Simulation summary

Compound & Space group & System & Theory & Computed energy gap [eV] & experimental value \\
\hline
InGa$_2$Al$_2$As$_5$ & Imm2 & - & r2SCAN+D3(BJ)-ATM & 1.3 & - \\
Rb$_2$PdS$_2$ & Immm & - & PBEsol & 1.0 & - \\
HgSnS & P3m1 & - & HSE06 & 0.0 & - \\
Os$_3$As$_2$ & P$\bar{3}$m1 & - & rev-vdW-DF2 & 0.0 & - \\
AgAlSiSe$_4$ & I$\bar{4}$ & uniaxially strained by +2% along [001] & HISS & 3.4 & - \\
B2NP & P-4m2 & at 2 GPa & HSE06 & 1.3 & - \\
anatase HfO$_2$ & - & - & r2SCAN & 5.1 & HfO2 (phase not stated): band gap 5.6 eV \\
ScAlN2 & P-4m2 & at 1.5 GPa & GW (G0W0@PBE) & 3.1 & - \\
Al$_5$P$_3$Sb$_2$ & R3m & - & PBEsol & 0.3 & - \\
Ta$_3$NbSe$_8$ & R$\bar{3}$m & - & r2SCAN+D3(BJ) & 0.0 & - \\
Ba$_2$HfPtO$_6$ & Fm$\bar{3}$m & - & PBEsol & 1.8 & - \\
antifluorite Li$_2$O & - & - & r2SCANh & 6.6 & optical gap 6.6 eV (optical absorption) \\
MgYCu$_4$ & F$\bar{4}$3m & - & MS-B86bl & 0.0 & - \\
Nb2PtAl3 & P3m1 & - & PBEsol & 0.0 & - \\
ScPtIn & P$\bar{6}$2m & - & HSE06 & 0.0 & - \\
CdSnZn2Te4 & I-4 & - & HSE06 & 0.9 & - \\
AuPd$_2$Sn$_2$Sb & R$\bar{3}$m & constrained to the AuIn$_2$Sn$_2$Sb lattice & HSE06 & 0.0 & - \\
TaNb$_2$W$_3$ & P4/mmm & - & HISS+SOC & 0.0 & - \\
Rh$_3$Ga & Fmmm & - & HSE06 & 0.0 & - \\
β-GaS & P6$_3$/mmc & +1.2% [1$\bar{1}$00]/[0001] shear strain & LDA & 1.5 & unstrained GaS (P63/mmc): band gap 2.5 eV \\
TaMn$_4$Os & F$\bar{4}$3m & - & HSE06 & 0.0 & - \\
MgPb$_5$SSe$_5$ & P2/m & +3% equibiaxial strain in (001) & HSE06 & 0.7 & - \\
In$_3$Ga$_2$AsSb$_4$ & Imm2 & - & SCAN+rVV10 & 0.0 & - \\
TaWSe$_3$S & Pm & +1.5% equibiaxial strain in (001) & HSE06+D3(BJ) & 0.0 & - \\